We ran rVV10 on Ga8TeSe7 (P3m1) (+0.75% uniaxial strain along [11-20]) and found that its strain energy E$_{s}$ is 0.339 meV per atom and its tension-positive uniaxial stress is 0.543 GPa.
When TiVMo$_{2}$O$_{6}$ (R3) ((0001) biaxial strain, ε = +3.6%) is calculated with r²SCAN, the lattice parameter a is 5.203 Å.
We ran MACE-MPA-0 (machine-learned potential) on La$_{2}$AuCu (Fm$\bar{3}$m) and found that its average volume per atom is 26.0 A^3/atom.
When insoluble anhydrite (calcium sulfate) (uniaxially strained by +0.8% along [100]) is calculated with r²SCAN, the lattice parameter a is 7.062 Å, the lattice constant b is 6.192 Å, the lattice parameter c is 7.010 Å, the crystallographic density D$_{x}$ is 2.950 g/cm³, the nearest-neighbor distance averaged over all atoms is 1.624 Å and the minimum first-shell distance around S is 1.479 Å. Experimentally, CaSO4 (Cmcm) has a = 6.992, b = 6.24, c = 6.999 Å (diffraction, on the paper's own axes). Experimentally, unstrained CaSO4 (anhydrite, Cmcm) has a density of 2.98 g/cm³ (specific gravity).